| Formula | Symmetry | System | Method | Remark | Volume [Å³/atom] | experiment |
|---|---|---|---|---|---|---|
| BiDyPd | F4̄3m | - | optB86b-vdW+U | not the ground state | 25.0 | - |
| CaGaRh₂Si | I4mm | - | GGA-PBEsol | - | 17.1 | - |
| ZrSnS3Se | C2/m | - | r²SCAN | - | 24.7 | - |
| CuAlS2 | P3m1 | - | DFT-LDA | - | 15.8 | CuAlS2 (I-42d): volume 18.57 Å³/atom (diffraction) |
| CuPd₂Sc₃ | P4/mmm | - | vdW-DF3-opt1 | - | 17.1 | - |
| WMoIrCo | Pmmm | -1.2% biaxial strain in the (001) plane | r²SCAN+SOC | - | 13.7 | - |
| Ag₂K₂SeTe | P6̄m2 | - | r²SCAN | - | 29.6 | - |
| Rh₃Sn₂Y | P6mm | - | r²SCAN | - | 19.6 | - |
| SnTe | R3̄m | +1.5% biaxial strain in the (0001) plane | rVV10 | - | 35.4 | unstrained SnTe (Fm-3m): volume 31.11 Å³/atom (diffraction) |
| Hg₂Pb₂SSeTe₂ | Cmm2 | - | GGA-PBEsol | - | 35.4 | - |
| HgK₂O₄Pb | P2/m | - | HSE | - | 15.9 | - |
| Ag₂BInS₄ | I4̄ | - | r²SCAN+D3(BJ) | - | 19.9 | - |